[LDA] rock-salt SnSe (space group Fm-3m), started as Pmmn: atomic volume = 25.7 Å^3/atom [lab value: volume 27.27 Å³/atom (diffraction)]
[PBEsol] Ru6CoIr (space group Pm-3, #200): atomic volume = 13.5 Å^3/atom
[HSE06+D3] CI3F3Si (space group C2/m, #12), at 4.5 GPa: atomic volume = 22.5 Å^3/atom
[PBEsol] Ba3RhC3N3 (space group P63/m), +0.8% uniaxial strain along [11-20]: atomic volume = 21.1 Å^3/atom